Computed values

## Pt2MgCoO4 (space group P2/m)
LDA results
largest spin moment on one atom: 0.007 μB

## YFeO3 (space group R3c)
PBE results
largest spin moment on one atom: 3.693 μB

## Tl2NiF5 (space group Cmcm)
r2SCAN results
largest spin moment on one atom: 1.630 μB

## calcite-type chromium borate, FM
PW91 results
largest spin moment on one atom: 2.830 μB

## SrMnO<sub>3</sub> (strontium manganite) (space group Pm-3m, cubic), constrained to the SrVO<sub>3</sub> lattice
LDA results
largest spin moment on one atom: 2.464 μB
lab value: unstrained SrMnO3 (cubic, Pm-3m): ordered moment 2.6 μB (for Mn, 77 K)

## Cu<sub>2</sub>CoAl intermetallic (space group P3m1, trigonal), constrained to the Ir<sub>2</sub>CoAl lattice
LDA (VWN) results
remark: doubtful
largest spin moment on one atom: 1.144 μB

## BiFeO3 (space group R3c), spins alternating (0001) planes
PBE results
largest spin moment on one atom: 3.609 μB
lab value: BiFeO3 (R3c): ordered moment 3.9 μB (for Fe, give or take 0.2, including the spin that spreads onto neighbouring oxygen, at 5 K, by inelastic neutron scattering, on a single crystal)

## Sr2SnRuO6 (space group I4/m)
HSE06 results
largest spin moment on one atom: 1.558 μB

## manganese iron arsenide MnFeAs (space group P-62m, hexagonal)
PBEsol results
largest spin moment on one atom: 3.110 μB
lab value: MnFeAs (P4/nmm): ordered moment 3.6 μB (for Mn, neutron diffraction)

## copper aluminum chromium sulfide CuAlCr<sub>4</sub>S<sub>8</sub> (space group F-43m, cubic), at a pressure of 12 GPa
PBE results
largest spin moment on one atom: 2.807 μB
lab value: CuAlCr4S8 (F-43m) at ambient pressure: ordered moment 2.2 μB (for Cr, 2 K, powder neutron diffraction)

## FeZn<sub>7</sub>Ge<sub>4</sub>O<sub>16</sub> (space group P-1, triclinic)
r2SCAN results
largest spin moment on one atom: 3.690 μB

## NiSnO<sub>3</sub> (nickel stannate) (space group R-3, rhombohedral)
r2SCAN results
largest spin moment on one atom: 1.690 μB

## Co<sub>2</sub>OS (space group R-3m, rhombohedral), ↑↓↑↓ spin stacking of (0001) planes
LDA results
largest spin moment on one atom: 1.768 μB

## manganese tin telluride MnSn<sub>3</sub>Te<sub>4</sub> (space group Pm-3m, cubic)
PBE results
largest spin moment on one atom: 4.435 μB

## manganese cobalt niobium oxide Mn<sub>2</sub>CoNb<sub>2</sub>O<sub>8</sub> (space group C2/c, monoclinic)
r2SCAN results
largest spin moment on one atom: 4.460 μB

## SrFe3Ni6As5 (space group P63/mmc)
PBE results
largest spin moment on one atom: 0.330 μB